Simulation summary

crystal & symmetry & system & experiment & method & result \\
\hline
BaLa2HfO6 & P21/c & (001) surface, 4.4 Å film & - & DFT-PBEsol & computed E$_{gap}$ 1.77 eV \\
AsTeTi & No. 71 & - & a = 3.573, b = 5.249, c = 12.794 Å (153 K, on the paper's own axes) & DFT-PBEsol & a 3.538 angstrom; unit-cell edge length b 5.227 angstrom; unit-cell edge length c 12.69 angstrom; mass density 7.089 g cm⁻³; average nearest-neighbor distance ⟨d$_{NN}$⟩ 2.688 angstrom; minimum distance between any two atoms 2.573 angstrom \\
Ca2F3Cl & R3m & - & - & DFT-PBE & bulk modulus 44 GPa \\
(100)-oriented lanthanum nickel borocarbide surface & No. 139 & 7.5 Å slab & - & WC & N(E) within ~0.2 eV of E$_{F}$ 0.365 states/eV per atom \\
gallium aluminum arsenide Ga$_{2}$AlAs$_{3}$ & No. 44 & (100) surface plane, 4.1 Å slab & - & HSE06@PBE & electron affinity χ 3.32 eV \\
WNi4 & I4/m & - & - & DFT (LDA) & N(E) within ~0.2 eV of E$_{F}$ 0.943 states/eV per atom \\
(110)-oriented intermetallic Fe$_{2}$CoNi surface & No. 123 & 6.2 Å slab & - & DFT-PBE & magnetic moment 2.09 μB/atom \\
SSe$_{3}$Sn$_{2}$ & No. 11 & - & - & PET-OMat-S+D3(BJ) (machine-learned potential) & heat of formation -0.42 eV/atom \\
cadmium metastannate & No. 12 & neutral O vacancy ($\mathrm{V_{O}}$) (next to 1 Cd and 2 Sn), 30-atom supercell & undoped CdSnO3 (Pnma): band gap 3.0 eV (powder) & PBE0@PBE & computed largest energy gap near the Fermi level 2.356 eV; computed energy of the lowest unoccupied state relative to the highest occupied state 2.356 eV \\
SeTe$_{7}$W$_{4}$ & No. 8 & Sb replacing Te ($\mathrm{Sb_{Te}}$) (site 6 of 7), 1-in-14 replacement & - & r2SCAN+rVV10 & a 28.83 angstrom; unit-cell edge length b 3.508 angstrom; unit-cell edge length c 6.068 angstrom; doped-site bond distance d$_{avg}$, averaged over the 3 nearest neighbours 2.759 angstrom; atomic volume change ΔΩ/Ω$_{0}$ -0.372 % \\
(100)-oriented intermetallic TaMo surface & No. 65 & 9.6 Å slab & - & SevenNet-0 (machine-learned potential) & surface energy σ 2.78 J m-2 \\
indium gallium nitride In$_{7}$GaN$_{8}$ & No. 156 & neutral In vacancy ($\mathrm{V_{In}}$) (site 1 of 7), 48-atom supercell & - & DFT-PBEsol & M$_{tot}$ per cell 3.028 Bohr magnetons; maximum atom-resolved spin moment 0.482 Bohr magnetons \\